Computed values

## hexagonal TaB2
PBEsol results
density of states within about 0.4 eV of the Fermi level: 0.318 states/eV per atom
shear modulus (Hill average): 216.7 GPa
Young's modulus (Hill average): 530.2 GPa
elastic constant C11: 633.4 GPa
elastic constant C12: 142.9 GPa
elastic constant C13: 213.0 GPa
experimental value: shear modulus 228 GPa (powder), Young's modulus 478 GPa (ceramic, 298 K, extrapolated to zero porosity)

## B20 NiSi in P213
vdW-DF-cx results
density of states within about 0.4 eV of the Fermi level: 0.353 states/eV per atom

## YNiB4 in I4/mmm, neutral nickel vacancy, 24 atoms/cell
HSE06 results
density of states within about 0.4 eV of the Fermi level: 0.189 states/eV per atom

## ScPtPdIn in F-43m, substitutional thallium on the indium site, substitution level 1/8
r2SCAN results
density of states within about 0.4 eV of the Fermi level: 0.460 states/eV per atom

## CoCN2 in P6_3/mmc, neutral hydrogen interstitial, 32 atoms/cell
PBEsol results
density of states within about 0.4 eV of the Fermi level: 0.414 states/eV per atom
spin polarisation near the Fermi level: -3.17 %
net spin moment of the cell: 0.600 μB
largest spin moment on one atom: 0.571 μB

## Sr8BiSb5 in I-4
HSE12s results
density of states within about 0.4 eV of the Fermi level: 0.672 states/eV per atom

## Ca2AgCu3Sn4 in C222, substitutional yttrium on the calcium site, substitution level 1/6
HSE06 results
remark: doubtful
density of states within about 0.4 eV of the Fermi level: 0.310 states/eV per atom

## Pt2AuCu9 in P4/mmm, neutral platinum on the copper site (site 4 of 4), 48 atoms/cell
HSE06 results
density of states within about 0.4 eV of the Fermi level: 0.221 states/eV per atom

## Ti2Ir9Ni in P4/mmm
HISS results
density of states within about 0.4 eV of the Fermi level: 0.555 states/eV per atom

## Ca2Pt3NiGe4 in C222
r2SCAN results
density of states within about 0.4 eV of the Fermi level: 0.485 states/eV per atom

## YMn2Ga2C in P4/mmm, neutral carbon vacancy, 24 atoms/cell
PBEsol results
density of states within about 0.4 eV of the Fermi level: 0.614 states/eV per atom
spin polarisation near the Fermi level: -28.88 %
net spin moment of the cell: 9.902 μB
largest spin moment on one atom: 1.302 μB

## Hf3Ge2 in P4/mbm, Be substituting for Ge, 1 in 12
HSE06 results
density of states within about 0.4 eV of the Fermi level: 0.526 states/eV per atom

## Ca2Pt4Ga3Al in P-4m2, neutral calcium self-interstitial, 30 atoms/cell
PBEsol results
density of states within about 0.4 eV of the Fermi level: 0.394 states/eV per atom

## Zr5Si3 in Fmmm, substitutional tungsten on the zirconium site (14-fold site), substitution level 1/20
r2SCAN+SOC results
density of states within about 0.4 eV of the Fermi level: 0.850 states/eV per atom

## Ru3CuAl6 in C2
BEEF-vdW results
density of states within about 0.4 eV of the Fermi level: 0.345 states/eV per atom

## Ir7Cu in Fm-3m, substitutional lithium on the copper site, substitution level 1/4
r2SCAN+SOC results
density of states within about 0.4 eV of the Fermi level: 1.019 states/eV per atom

## Ca2AlO4 in I4/mmm, substitutional cadmium on the aluminum site, substitution level 1/5
HSE12 results
remark: doubtful: the cell isn't fully relaxed
density of states within about 0.4 eV of the Fermi level: 0.282 states/eV per atom

## La4Te7 in Cmm2, neutral La vacancy, 33-atom cell
HSE06 results
density of states within about 0.4 eV of the Fermi level: 0.240 states/eV per atom

## Sc2AgGa2 in P4/mbm, neutral hydrogen interstitial, 30 atoms/cell
MS0 results
density of states within about 0.4 eV of the Fermi level: 0.534 states/eV per atom

## TiRh7 in Fm-3m, Zr substituting for Ti, 1 in 4
r2SCAN results
density of states within about 0.4 eV of the Fermi level: 0.959 states/eV per atom

## Sc2NiGa in P4/mmm
PBEsol results
density of states within about 0.4 eV of the Fermi level: 0.634 states/eV per atom

## MgSc4C2S in P-6m2, neutral scandium vacancy (6-fold site), 32 atoms/cell
rev-vdW-DF2 results
density of states within about 0.4 eV of the Fermi level: 0.386 states/eV per atom

## Ta4Nb5 in P-3m1, substitutional lead on the tantalum site (next to 8 Nb), substitution level 1/16
HSE06 results
density of states within about 0.4 eV of the Fermi level: 1.008 states/eV per atom

## SrPtCuGa2 in Cmme, substitutional germanium on the gallium site (5-fold site), substitution level 1/12
BEEF-vdW results
density of states within about 0.4 eV of the Fermi level: 0.469 states/eV per atom

## Y3IrNi2Al3 in P31m, neutral aluminum self-interstitial, 27 atoms/cell
HSE06 results
density of states within about 0.4 eV of the Fermi level: 0.468 states/eV per atom

## Pt4BiSb3As4 in R3
r2SCAN results
density of states within about 0.4 eV of the Fermi level: 0.129 states/eV per atom
energy of mixing from PtSbAs and PtBiAs in the P213 structure: 6.078 meV/atom

## Sc3Pt2Sn3 in P31m
r2SCAN results
density of states within about 0.4 eV of the Fermi level: 0.427 states/eV per atom

## RhCo6 in I4/mmm, Al substituting for Co (site 2 of 3), 1 in 30
r2SCAN results
density of states within about 0.4 eV of the Fermi level: 0.812 states/eV per atom
spin polarisation near the Fermi level: -60.60 %
net spin moment of the cell: 56.64 μB
largest spin moment on one atom: 1.973 μB

## Pt7Cu4 in P-1, neutral copper on the platinum site (site 2 of 4), 33 atoms/cell
PBEsol results
density of states within about 0.4 eV of the Fermi level: 0.871 states/eV per atom

## Pd2F5 in P-1, neutral palladium vacancy (site 2 of 2), 28 atoms/cell
r2SCAN results
density of states within about 0.4 eV of the Fermi level: 0.364 states/eV per atom

## PdAgZnIn in F-43m
r2SCAN results
density of states within about 0.4 eV of the Fermi level: 0.282 states/eV per atom

## Fe3IrSi4 in R3
optB86b-vdW results
density of states within about 0.4 eV of the Fermi level: 0.752 states/eV per atom
spin polarisation near the Fermi level: 4.23 %
largest spin moment on one atom: 0.413 μB